Simulation summary

SOGGA run on IrOTi3 (I4/mcm, #140), indium substitutional on iridium, 1 in every 8 substituted finished: density of states within about 0.4 eV of the Fermi level = 0.866 states/eV per atom
HSEsol+SOC run on As2BGa2Sb (Imm2, #44), (100) surface plane, thickness t = 3.9 Å finished: calculated band gap = 2.0 eV
BEEF-vdW run on InScZn (P63mc, #186), (11-20) surface plane, thickness t = 6.7 Å finished: calculated band gap = 0.0 eV
TM run on vacancy-ordered double perovskite Rb2TeI6 (P4/mnc) finished: calculated widest gap near the Fermi level = 1.733 eV, calculated gap between filled and empty levels = 1.733 eV [observed: optical gap = 1.46 eV (300 K, diffuse reflectance)]
PBEsol+DMFT run on Ca2CuF8 (C2/m), (100) surface, 4.4 Å film finished: largest lasting moment of a d shell in the paramagnet = 0.915 μB, largest instantaneous moment of a d shell = 1.290 μB
hybrid DFT (HSE06) run on As2In7P2Sb3 (P1, #1), neutral indium vacancy (site 6 of 7), pure-element reservoirs, 28-atom supercell (remark: doubtful: it includes the strain energy of another functional's geometry) finished: formation energy = 3.5 eV
hybrid DFT (HSE06) run on Al2C5Si2Zr2 (R-3m, #166), boron substitutional on carbon (4-fold site), 1 in every 15 substituted finished: substitution energy = 1.6 eV
hybrid DFT (HSE06) run on ordered Ga0.5Al0.5Cl2 (P21/c, #14), selenium substitutional on chlorine (site 2 of 4), 1 in every 16 substituted finished: calculated widest gap near the Fermi level = 2.635 eV, calculated gap between filled and empty levels = 1.335 eV, net spin moment of the cell = 1 μB, largest spin moment on one atom = 0.288 μB
r²SCAN+D3(BJ)-ATM run on rock salt zirconium carbide, silver substitutional on zirconium, 1 in every 16 substituted finished: density of states within about 0.4 eV of the Fermi level = 0.205 states/eV per atom
DFT (r2SCAN) run on SrAu2ZnSn (I-4m2), (100) surface, 4.4 Å film finished: surface energy = 0.8 J/m²
DFT (r2SCAN) run on Cs2K2HgSb2 (R-3m) finished: volume = 50 Å³ per atom
HISS run on Co6Ge6Sc (P6/mmm, #191), (10-11) surface plane, thickness t = 11.3 Å (remark: doubtful: it includes the strain energy of another functional's geometry) finished: surface energy = 2.0 J/m²
WC run on HfNi8Y3 (R3m, #160), neutral yttrium vacancy (next to 3 Hf, 12 Ni and 1 Y), pure-element reservoirs, 36-atom supercell (remark: doubtful: it includes the strain energy of another functional's geometry) finished: formation energy = 1.1 eV
DFT (r2SCAN) run on CoMnO4 (C2/m, #12), 2D slab, 2L finished: net magnetic moment = 0.7 μB per atom
DFT (PBEsol) run on Cu3Sn (P63/mmc, #194), gallium substitutional on copper, 1 in every 18 substituted finished: density of states within about 0.4 eV of the Fermi level = 0.247 states/eV per atom
r²SCAN+D3(BJ) run on lithium hafnium chloride (Li2HfCl6) (R-3, #148), 2D slab, 1L nanosheet finished: ionization potential = 8.5 eV
r²SCAN+D3(BJ)-ATM run on GaMgN4PZn (Pc, #7) finished: volume = 11 Å³ per atom
r²SCAN+rVV10 run on SSe2Sn3TaTe5 (Pm, #6) finished: formation energy = -0.3 eV per atom
PET-OMat-S (machine-learned potential) run on Y2Ge3 (Immm), (001) surface, 4.2 Å film finished: surface energy = 1.4 J/m²
DFT (PBEsol) run on CHf4N5Ti2 (P3m1, #156) finished: density of states within about 0.4 eV of the Fermi level = 0.302 states/eV per atom
DD-r²SCANH run on B8C4SSe3 (C2, #5) finished: calculated band gap = 1.8 eV
DFT (PBEsol) run on Cs4Ge3PbSb4 (Cm, #8) finished: energy of mixing from CsGeSb and CsPbSb in the P63mc structure = 13.32 meV/atom
DFT (PBEsol) run on Ti3Pt2NiSi3 (Imm2), neutral Pt vacancy, 36-atom cell finished: calculated widest gap near the Fermi level = 0.477 eV, calculated gap between filled and empty levels = 0.477 eV
DFT (PBEsol) run on chalcopyrite magnesium silicon phosphide finished: volume = 21 Å³ per atom [observed: volume = 20.65 Å³/atom (diffraction)]
DFT (r2SCAN) run on ordered In0.5Ga0.5Sb (C222, #21), mercury substitutional on indium, 1 in every 8 substituted finished: density of states within about 0.4 eV of the Fermi level = 0.367 states/eV per atom
LAK run on Pd2SbTe3 (P-3, #147), tin substitutional on antimony, 1 in every 6 substituted finished: density of states within about 0.4 eV of the Fermi level = 0.434 states/eV per atom
DFT (r2SCAN) run on CGa2Ru2Y (P4/mmm, #123), copper substitutional on ruthenium, 1 in every 8 substituted finished: density of states within about 0.4 eV of the Fermi level = 0.432 states/eV per atom
MACE-MPA-0 (machine-learned potential) run on PTeY2 (R-3m, #166) finished: elastic constant C44 = 54.44 GPa, Poisson's ratio (Hill average) = 0.235
DFT (r2SCAN) run on Au12CuZn3 (Im-3m, #229) finished: density of states within about 0.4 eV of the Fermi level = 0.312 states/eV per atom, energy of mixing from Au3Cu and Au3Zn in the Pm-3m structure = -1.655 meV/atom
r²SCAN+rVV10 run on MnNiSn (F-43m, #216), (110) surface plane, thickness t = 10.2 Å (remark: doubtful) finished: spin polarisation near the Fermi level = 8.31 %
SG4 run on C16 Al2Cu, vanadium substitutional on copper, 6.25% V doping finished: density of states within about 0.4 eV of the Fermi level = 0.387 states/eV per atom
HISS run on La4PPdS2 (P2/m, #10) finished: calculated band gap = 0.0 eV